Si3PON5 [No. 7] was studied in r2SCAN meta-GGA, where its theoretical density equals 2.90 g/cm^3, its energy relative to competing phases equals 9 meV/atom and its energy of cohesion equals 5.72 eV/atom.
Within r2SCAN+rVV10, InAs2O6 [P-31m] is found to have a shear modulus of 72 GPa and an E-modulus of 188 GPa.
Li3Ag3PbBr8 [R3m] was studied in r2SCAN+rVV10, where its shear modulus equals 12 GPa and its E-modulus equals 33 GPa.
Ga8Ge2As8H9Cl8F [No. 156] was studied in r2SCAN meta-GGA, where its theoretical Kane energy at the minimum direct band gap equals 0.68 eV.
BaZn2Se3 [No. 31] was studied in r2SCAN+rVV10, where its magnetic moment equals 0.00 μB per atom.
AlH2SBr3 [Pmn21] was studied in r2SCAN+rVV10, where its theoretical electronic band gap equals 4.88 eV.
The (212) surface of TiNbRu2 [P4/mmm] was studied in DFT (PBEsol), where its WF equals 3.97 eV.
Within r2SCAN+rVV10, with independent particles, In4SnBi4 [No. 87] is found to have an optical constant k of the film at 248 nm of 2.71 and a n (film, λ = 248 nm) of 0.51.
Within a thermal average over PBEsol's bands (fitted to HSE06's), CsPrMgCd2S5 [P3m1] (carriers: electrons) is found to have a m*_cond (electrons, HSE06 bands) of 0.330 m0.
Within r2SCAN+rVV10, CuAu3Ga3AlTe8 [No. 81] is found to have a heat of formation of -0.26 eV/atom.
Within r2SCAN meta-GGA, the (001) surface of TaMo3 [Imma] is found to have a specific surface energy of 3.03 J m⁻².
Experiment gives NiCu2Zn (P4/mmm) a volume of 12.01 Å³/atom (diffraction). NiCu2Zn [No. 123] was studied in r2SCAN meta-GGA, where its cell volume per atom equals 11.5 Å^3/atom.